First-principles data

formula & symmetry & system & theory & result & lab value \\
\hline
Ba₂ZnP₂ & Ibam, orthorhombic & - & hybrid DFT (HSE06) & calculated bandgap energy 1.26 eV & - \\
Lu2Rh & I4/mmm & - & DFT (r2SCAN) & hyperbolic bandwidth 0.00 eV; C*ab 17; L* 74; a* (+ red, − green) 6; CIE b* 16; minimum ħω_p over polarizations 4.02 eV & - \\
SrBi₂ & Cmcm, orthorhombic & - & DFT (r2SCAN) & cell volume per atom 34.1 Å3/atom & - \\
AgZnPO₄ & I4̄, tetragonal & - & PBEsol, for one domain at 0 K & magnitude of the longitudinal piezoelectric coefficient d33 along c 0.0 pC/N & - \\
InTiTaO6 & Pc & - & hybrid DFT (HSE06) & cell volume per atom 11.8 Å3/atom & - \\
Zr₅Al₄ & P6₃/mcm, hexagonal & - & DFT (r2SCAN) & formation energy per atom -0.46 eV/atom & formation enthalpy = -468 kJ/mol (Knudsen effusion) \\
LiBiTe2 & Cm & - & r2SCAN+D4 & cell volume per atom 30.4 Å3/atom & - \\
Co₃PtN & Pm3̄m, cubic & - & DFT (r2SCAN) & largest atom-resolved magnetic moment 1.70 μ_B; magnetization 1.20 T; Fermi-level spin polarization magnitude 84 %; FM stabilisation energy against the most favourable competing order 81 meV per magnetic atom & - \\
KNbO3 & R-3 & - & DFT (r2SCAN) & calculated minimum direct energy gap 4.50 eV & - \\
Nd₃Cu₄Sn₄ & Immm, orthorhombic & - & DFT (r2SCAN) & theoretical density 8.04 g/cc; E_hull (compound itself excluded from the hull) -20 meV atom⁻¹; DOS at the Fermi level 0.21 per eV per atom & - \\
Nb₂WGe₂ & P4/mbm, tetragonal & element: Ge & a learned potential, harmonic, on a structure that the potential relaxed and DFT didn't & lowest zone-center optical phonon frequency (MLIP, imaginary shown as negative) 86 cm⁻¹; ω_max(Γ) (MLIP, no LO-TO splitting) 303 cm⁻¹; lowest vibrational wavenumber among modes that double the unit cell (machine-learned force field, negative when imaginary) 14 cm⁻¹; imaginary soft-mode frequency from an ML potential (most negative value, 0 if none) 0 cm⁻¹; phonon ω_max (MLIP) 314 cm⁻¹; first moment of the normalised phonon DOS from a machine-learned potential 178 cm⁻¹ & - \\
OsAsP & P2/m, monoclinic & - & hybrid DFT (HSE06) & calculated minimum direct energy gap 1.59 eV & - \\